When unstrained Sr2TiO4 (I4/mmm) is measured, the band gap is 3.52 eV (powder, 295 K, diffuse reflectance). HSE06 hybrid DFT gives Ruddlesden-Popper Sr₂TiO₄ (space group I4/mmm) (+1.5% shear strain between [001] and [110]) a theoretical bandgap energy of 3.49 eV. SevenNet-l3i5 (machine-learned potential) gives K3F2Cl (space group Immm) an atomic volume of 25.2 Å³ per atom. optB86b-vdW gives MgAgAs-type TiPtGe (-1.5% biaxial strain in the (110) plane) a theoretical smallest direct gap of 1.696 eV. DFT (PBEsol) gives InGa₅As₆ (space group P3m1) a formation energy per atom of -0.27 eV atom⁻¹. HSE06 hybrid DFT gives Ni₄InSb (space group C2/m) (on the lattice of Ni4AgSb) a theoretical bandgap energy of 0.00 eV. r2SCAN meta-GGA gives CaNiCu₂ (space group R3m) an atomic volume of 17.4 Å³ per atom. DFT (PBEsol) gives CdInAlSe₃Te (space group P1) (+1.2% uniaxial strain along [100]) a strain energy of 0.342 meV atom⁻¹ and an axial stress under uniaxial loading (tensile positive) of 0.329 GPa. r2SCAN meta-GGA gives Ta₃Ni₂ (space group I4/mmm) a crystal density of 14.56 g cm⁻³, a mean distance to the closest neighbouring atom of 2.640 Å, a unit-cell parameter a of 3.153 Å, a lattice parameter c of 15.14 Å and a ⟨d⟩ from the Ni site to its 14 NNs of 2.792 Å. r2SCAN meta-GGA gives spinel TiS₂ (+4.5% shear strain between [110] and [001]) a strain energy of 5.214 meV atom⁻¹ and a shear stress σ_s of 1.922 GPa. HSE06 hybrid DFT gives Li2InAlSe3S (space group Cm) a highest Γ-point phonon frequency of the simulation cell of 425.8 1/cm and an enthalpy of mixing ΔH_mix from the I4̄2m end members Li₂InAlSe₄ and Li₂InAlS₄ of 2.739 meV atom⁻¹. r2SCAN meta-GGA predicts that ScRuRhGa (space group F4̄3m) has a near-Fermi-level density of states (DOS, window half-width ≈ 0.2 eV) of 0.609 states/eV per atom and an average band velocity magnitude at E_F of 4.615 10⁵ m/s. optB86b-vdW gives Cs₂Cd₂SSe₂ (space group C2/m) (remark: doubtful) a hole conductivity effective mass (directional harmonic mean) of 0.694 m_e. PET-OMat-S (machine-learned potential) gives KNaCuAs (space group Ama2) a Hill-averaged shear modulus G_H of 9.99 GPa, an E_Hill of 26.45 GPa, a highest Γ-point phonon frequency of the simulation cell of 274.4 1/cm, an enthalpy of mixing ΔH_mix from the Cmcm end members Na₂CuAs and K₂CuAs of 28.12 meV atom⁻¹, a Hill-averaged Poisson ratio of 0.324 and a polycrystalline longitudinal sound velocity of 3.403 km s⁻¹. SevenNet-0+D3(BJ) (machine-learned potential) gives Cu2CdSiSe2Te2 (space group C2) an atomic volume of 24.5 Å³ per atom. r2SCAN meta-GGA gives Ca₂Ag₅AuGa₄ (space group Immm) an atomic volume of 19.4 Å³ per atom. MACE-MPA-0 (machine-learned potential) predicts that BiSb₃Nb₄O₁₆ (space group P1) has a formation energy per atom of -2.22 eV atom⁻¹. GW (G0W0 from r2SCAN) predicts that Mg₂Ge₄TeS₂Se₃ (space group Cm) has a theoretical bandgap energy of 0.72 eV. r2SCAN meta-GGA predicts that Zr₂CSi (space group Pmc2₁) has an atomic volume of 14.7 Å³ per atom. DFT-LDA predicts that In₄GaP₂Sb₃ (space group R3m) has a formation energy per atom of -0.12 eV atom⁻¹. r2SCAN meta-GGA predicts that WSTe (space group F-43m) (on the lattice of SnSTe) has a theoretical bandgap energy of 0.00 eV. PET-MAD-S 1.6 (machine-learned potential) gives LaCdZnAl₂ (space group I4̄m2) a formation energy per atom of -0.40 eV atom⁻¹. MACE-MPA-0 (machine-learned potential) gives Pb₄Cd₂SnTe₇ (space group R3m) a C44 of 17.38 GPa, a Hill-averaged Poisson ratio of 0.336, a polycrystalline longitudinal sound velocity of 2.826 km s⁻¹, a transverse elastic wave velocity in the polycrystal of 1.405 km s⁻¹ and a Debye temperature (elastic) of 146.4 K. Measurements on Sr2MnWO6 (P21/c) find an ordered moment of 4.54 μB (for Mn, 2.4 K, neutron powder diffraction). HSE12s predicts that cubic double perovskite Sr₂MnWO₆ (space group Fm3̄m) has a maximum site-projected spin moment of 4.410 μB. r2SCAN+D3(BJ)-ATM gives InGaS₃ (space group Cmc2₁) (-3% uniaxial strain along [100]) a strain energy of 6.926 meV atom⁻¹ and an axial stress under uniaxial loading (tensile positive) of -3.364 GPa. DFT (PBEsol) predicts that Rb₂NaAlH₆ (space group Fm3̄m) has a CBM effective mass of 0.38 m_e. r2SCAN meta-GGA predicts that Sn₂PbSi₅ (space group P4̄2m) has a formation energy per atom of 0.22 eV atom⁻¹. revTPSS predicts that VNi (space group P4/mmm) has a formation energy per atom of -0.19 eV atom⁻¹. DFT (PBEsol) predicts that CaZnAl (space group F4̄3m) (remark: without LO-TO splitting) has a highest Γ-point phonon frequency of 222 1/cm. HSE06 hybrid DFT gives delafossite PdCoO₂ (space group R3̄m) (+1.2% shear strain between [11-20] and [0001]) a near-Fermi-level density of states (DOS, window half-width ≈ 0.2 eV) of 0.078 states/eV per atom. HISS+SOC gives 2H-BaNiO₃ (space group P6₃/mmc) (-1% uniaxial strain along [0001]) a lowest ω_opt(Γ) (< 0 if imaginary) of 33.05 1/cm. r2SCAN meta-GGA gives ScHf₂N₃ (space group Immm) an atomic volume of 11.5 Å³ per atom. r2SCAN meta-GGA gives CuAuSn (space group P4/nmm) a crystal density of 10.79 g cm⁻³, a mean distance to the closest neighbouring atom of 2.668 Å, a unit-cell parameter a of 4.548 Å, a lattice parameter c of 5.643 Å and a ⟨d⟩ from the Au site to its 4 NNs of 2.652 Å.